Simulation summary

[PET-MAD-S 1.6 (machine-learned potential)] monoclinic HfWO5 in Pc, #7: Voigt–Reuss–Hill shear modulus = 51.26 GPa, Hill-averaged Young's modulus = 130.6 GPa
[MACE-MPA-0 (machine-learned potential)] Ta2Ru2NiCo3 in C2/m: Voigt–Reuss–Hill shear modulus = 107.3 GPa, Hill-averaged Young's modulus = 281.0 GPa
[PET-OMAD-S (machine-learned potential)] GaAlP2 in P3m1, on the lattice of GaAlAs2: Voigt–Reuss–Hill shear modulus = 40.28 GPa, Hill-averaged Young's modulus = 94.28 GPa, second-order elastic constant C11 = 105.7 GPa, second-order elastic constant C12 = 24.57 GPa, second-order elastic constant C13 = 13.11 GPa, second-order elastic constant C33 = 115.9 GPa
[GGA-PBEsol] cubic rubidium hexabromostannate(IV): Voigt–Reuss–Hill shear modulus = 6.59 GPa, Hill-averaged Young's modulus = 16.88 GPa, second-order elastic constant C11 = 18.81 GPa, second-order elastic constant C12 = 9.85 GPa, second-order elastic constant C44 = 8.53 GPa; vs measured: C11 = 19 GPa (Brillouin scattering / ultrasonics), C12 = 10.4 GPa (Brillouin scattering / ultrasonics), C44 = 8.4 GPa (Brillouin scattering / ultrasonics)
[MACE-MPA-0 (machine-learned potential)] orthorhombic FePdNi in Imm2, #44: Voigt–Reuss–Hill shear modulus = 67.95 GPa, Hill-averaged Young's modulus = 180.1 GPa, Poisson's ratio (Voigt–Reuss–Hill average) = 0.325, polycrystalline longitudinal sound velocity = 5.288 km s⁻¹, aggregate shear-wave velocity V_S = 2.691 km s⁻¹, Debye temperature (elastic) = 381.5 K
[GGA-PBEsol] In2GaSb3 in Imm2 (remark: doubtful): Voigt–Reuss–Hill shear modulus = 22.07 GPa, Hill-averaged Young's modulus = 56.97 GPa, Poisson's ratio (Voigt–Reuss–Hill average) = 0.291, empirically predicted hardness H_V = 3.332 GPa, polycrystalline longitudinal sound velocity = 3.637 km s⁻¹, aggregate shear-wave velocity V_S = 1.976 km s⁻¹
[MACE-MPA-0 (machine-learned potential)] cubic NiZrF6 in Fm-3m, #225: Voigt–Reuss–Hill shear modulus = 38.57 GPa, Hill-averaged Young's modulus = 100.3 GPa, second-order elastic constant C11 = 194.5 GPa, second-order elastic constant C12 = 28.58 GPa, second-order elastic constant C44 = 21.79 GPa, Poisson's ratio (Voigt–Reuss–Hill average) = 0.301
[PET-OMAD-S (machine-learned potential)] tetragonal Cd4CCl4 in I4/mmm, #139: Voigt–Reuss–Hill shear modulus = 14.21 GPa, Hill-averaged Young's modulus = 39.97 GPa, second-order elastic constant C11 = 85.76 GPa, second-order elastic constant C12 = 83.25 GPa, second-order elastic constant C13 = 54.29 GPa, second-order elastic constant C33 = 88.26 GPa
[vdW-DF-cx+U] omeiite (OsAs2) in Pnnm: Voigt–Reuss–Hill shear modulus = 124.0 GPa, Hill-averaged Young's modulus = 302.6 GPa, Poisson's ratio (Voigt–Reuss–Hill average) = 0.220, polycrystalline longitudinal sound velocity = 5.598 km s⁻¹, aggregate shear-wave velocity V_S = 3.353 km s⁻¹, Debye temperature (elastic) = 429.0 K
[PET-OMat-S (machine-learned potential)] cubic Li2AgAl in Fm-3m, #225: Voigt–Reuss–Hill shear modulus = 15.53 GPa, Hill-averaged Young's modulus = 41.48 GPa, second-order elastic constant C11 = 43.71 GPa, second-order elastic constant C12 = 41.16 GPa, second-order elastic constant C44 = 45.83 GPa, Poisson's ratio (Voigt–Reuss–Hill average) = 0.335
[MACE-MPA-0 (machine-learned potential)] delafossite AgInO2 in R-3m: Voigt–Reuss–Hill shear modulus = 32.59 GPa, Hill-averaged Young's modulus = 87.89 GPa, second-order elastic constant C11 = 134.8 GPa, second-order elastic constant C12 = 53.69 GPa, second-order elastic constant C13 = 67.80 GPa, second-order elastic constant C33 = 268.0 GPa
[GGA-PBE] baddeleyite titanium(IV) oxide: Voigt–Reuss–Hill shear modulus = 78.26 GPa, Hill-averaged Young's modulus = 193.4 GPa, Poisson's ratio (Voigt–Reuss–Hill average) = 0.236, polycrystalline longitudinal sound velocity = 7.146 km s⁻¹, aggregate shear-wave velocity V_S = 4.201 km s⁻¹; vs measured: TiO2 (rutile, P42/mnm): shear modulus = 112.4 GPa (ultrasonic), Poisson's ratio = 0.277 (single crystal, 298 K, Hill average from single-crystal constants, ultrasonic pulse), longitudinal speed of sound = 9.26 km/s (polycrystal, Hill average from single-crystal data), transverse speed of sound = 5.137 km/s (single crystal, 298 K, Hill average from single-crystal constants, ultrasonic pulse); TiO2 (tetragonal): Young's modulus = 280 GPa
[GGA-PBE] ZnTe in F-43m: Voigt–Reuss–Hill shear modulus = 22.53 GPa, Hill-averaged Young's modulus = 57.85 GPa, second-order elastic constant C11 = 64.30 GPa, second-order elastic constant C12 = 34.68 GPa, second-order elastic constant C44 = 29.85 GPa; vs measured: shear modulus = 23.5 GPa, Young's modulus = 61 GPa (literature aggregate value), C11 = 71.3 GPa (300 K), C12 = 40.7 GPa (300 K), C44 = 31.3 GPa (298 K)
[GGA-PBEsol] tetragonal Mg7S5Se2 in I-4m2, #119: Voigt–Reuss–Hill shear modulus = 16.42 GPa, Hill-averaged Young's modulus = 44.64 GPa, second-order elastic constant C11 = 81.14 GPa, second-order elastic constant C12 = 32.52 GPa, second-order elastic constant C13 = 46.86 GPa
[MACE-MPA-0 (machine-learned potential)] orthorhombic Ti2N2O in Cmc2_1, #36: Voigt–Reuss–Hill shear modulus = 25.71 GPa, Hill-averaged Young's modulus = 68.60 GPa, Poisson's ratio (Voigt–Reuss–Hill average) = 0.334, polycrystalline longitudinal sound velocity = 6.121 km s⁻¹, aggregate shear-wave velocity V_S = 3.055 km s⁻¹, Debye temperature (elastic) = 398.1 K
[MACE-MPA-0 (machine-learned potential)] monoclinic IrCo3Si4 in Pm, #6: Voigt–Reuss–Hill shear modulus = 80.32 GPa, Hill-averaged Young's modulus = 209.0 GPa
[BLYP] trigonal MgZnO2 in P3m1, #156: Voigt–Reuss–Hill shear modulus = 48.26 GPa, Hill-averaged Young's modulus = 127.1 GPa, second-order elastic constant C11 = 187.3 GPa, second-order elastic constant C12 = 90.55 GPa, second-order elastic constant C13 = 76.93 GPa
[SevenNet-0 (machine-learned potential)] monoclinic SnCSi2O8 in C2, #5: Voigt–Reuss–Hill shear modulus = 29.53 GPa, Hill-averaged Young's modulus = 67.56 GPa
[PET-MAD-S 1.6 (machine-learned potential)] orthorhombic SrBiO2Cl in Cmcm, #63: Voigt–Reuss–Hill shear modulus = 18.69 GPa, Hill-averaged Young's modulus = 49.31 GPa
[PET-MAD-S 1.6 (machine-learned potential)] zinc-blende yttrium(III) nitride: Voigt–Reuss–Hill shear modulus = 38.27 GPa, Hill-averaged Young's modulus = 103.1 GPa, E − E_rocksalt = 296.8 meV/atom, Poisson's ratio (Voigt–Reuss–Hill average) = 0.347, polycrystalline longitudinal sound velocity = 5.908 km s⁻¹, aggregate shear-wave velocity V_S = 2.858 km s⁻¹
[PET-OMat-S (machine-learned potential)] trigonal Ba2SbI in P3m1, #156: Voigt–Reuss–Hill shear modulus = 3.73 GPa, Hill-averaged Young's modulus = 10.45 GPa, second-order elastic constant C11 = 27.64 GPa, second-order elastic constant C12 = 10.19 GPa, second-order elastic constant C13 = 12.87 GPa, second-order elastic constant C33 = 32.79 GPa
[GGA-PBEsol] tetragonal W3MoO12 in P4/mmm, #123: Voigt–Reuss–Hill shear modulus = 127.4 GPa, Hill-averaged Young's modulus = 324.9 GPa, second-order elastic constant C11 = 628.7 GPa, second-order elastic constant C12 = 47.25 GPa, second-order elastic constant C13 = 46.24 GPa
[GGA-PBE] zinc-blende magnesium telluride: Voigt–Reuss–Hill shear modulus = 12.51 GPa, Hill-averaged Young's modulus = 33.44 GPa, second-order elastic constant C11 = 44.31 GPa, second-order elastic constant C12 = 28.92 GPa, second-order elastic constant C44 = 17.33 GPa
[PET-OMat-S (machine-learned potential)] rhombohedral AlInN2 in R-3m, #166: Voigt–Reuss–Hill shear modulus = 118.4 GPa, Hill-averaged Young's modulus = 293.8 GPa, second-order elastic constant C11 = 374.4 GPa, second-order elastic constant C12 = 126.2 GPa, second-order elastic constant C13 = 69.47 GPa, second-order elastic constant C33 = 422.2 GPa